DFT results

Task: estimate the r2SCAN result for tungsten silicide in Pnma.
Answer: density of states within about 0.4 eV of the Fermi level 0.092 states/eV per atom

Task: estimate the PBEsol result for scandium diboride in Cmcm.
Answer: density 3.220 g/cm³, mean distance to the nearest neighbour 1.861 Å, lattice constant a 4.887 Å, lattice constant b 4.796 Å, lattice constant c 5.860 Å and mean distance from the B site to its first shell of neighbours 1.599 Å
Experiment gives ScB2 (AlB2 type, P6/mmm) a density of 3.67 g/cm³ (298 K).

Task: estimate the HSE06+D3 result for C2H6N10O2 in P-1 (biaxial ε_∥ = +2%, (001) plane).
Answer: longest distance from O to its first shell of neighbours 1.303 Å and strain normal to the (001) plane -0.810 %

Q: What does WC give for Ba2Fe2O5 in P4/mmm (remark: not the ground state)?
A: The density of states within about 0.2 eV of the Fermi level is 0.596 states/eV per atom, the spin polarisation near the Fermi level is -33.91 % and the largest spin moment on one atom is 3.281 μB.
Measurements on BaFeO2.5 (monoclinic vacancy-ordered perovskite, P21/c) find an ordered moment of 4.2 μB (for Fe, 300 K, neutron powder diffraction).

Q: What does r2SCAN give for In2Cu2BiSb in P-4m2 (pressure: 2 GPa) (remark: doubtful: the k-mesh, or the interpolation on it, may be too coarse)?
A: The density of states within about 0.2 eV of the Fermi level is 0.456 states/eV per atom.

Task: estimate the LDA result for SrMoS3 in Pm-3m.
Answer: volume 21 Å³/atom

Q: What does HSE06 give for Sc4AuAg2In in R-3m?
A: The density of states within about 0.2 eV of the Fermi level is 0.545 states/eV per atom, the shear modulus (Hill average) is 39.18 GPa, the Young's modulus (Hill average) is 102.4 GPa, the elastic constant C11 is 152.7 GPa, the elastic constant C12 is 66.10 GPa and the elastic constant C13 is 46.46 GPa.

Q: What does HSE06 give for Y2FeMoCSi2 in Cm?
A: The density of states within about 0.2 eV of the Fermi level is 0.348 states/eV per atom.

Task: estimate the PBEsol result for Fe2Sb3 in R-3c.
Answer: shear modulus (Hill average) 44.94 GPa, Young's modulus (Hill average) 119.6 GPa, elastic constant C11 152.5 GPa, elastic constant C12 109.4 GPa, elastic constant C13 93.55 GPa and elastic constant C33 164.5 GPa

Q: What does r2SCAN give for Cr2FePt9 in P4/mmm?
A: The net magnetic moment is 0.9 μB/atom.

Q: What does TASK give for 3R-Lu2CCl2 (remark: doubtful)?
A: The hole mass (harmonic mean over directions) is 1.082 m_e.

Q: What does r²SCAN+rVV10 give for WTa3Te8 in P-6m2 (pressure: 4 GPa)?
A: The change in volume is -8.446 %.